Calculated properties

Q: What does PET-OMAD-S (machine-learned potential) give for Sn3Si2C3 in #38 (at 6 GPa)?
A: The volume is 16 Å³/atom.

Q: What does EAM (force field) give for intermetallic Ni2Cu3Al3 in #12 (remark: doubtful: it relaxed to a cell whose proportions differ from the given one's by over 8%)?
A: The volume is 13 Å³/atom.

Q: What does PBEsol give for GeSiO4 in C2 (-0.5% uniaxial strain along [001])?
A: The volume is 16 Å³/atom.

Q: What does PET-OMAD-S (machine-learned potential) give for intermetallic PtCu in #99 (-1.5% uniaxial strain along [100])?
A: The volume is 13 Å³/atom.

Task: estimate the r2SCAN result for intermetallic PtNiCu2Al4 in #47.
Answer: volume 13 Å³/atom

Task: estimate the PET-MAD-S 1.6 (machine-learned potential) result for YSc2InN4 in I4/mmm.
Answer: volume 13 Å³/atom

Q: What does LDA give for w-boron nitride?
A: The volume is 6 Å³/atom.
In the lab, BN (F-43m) shows a volume of 5.91 Å³/atom (diffraction).

Task: estimate the PBE+D3(BJ) result for HfSnS4 (hafnium tin sulfide) in #164 (+1% uniaxial strain along [11-20]).
Answer: volume 22 Å³/atom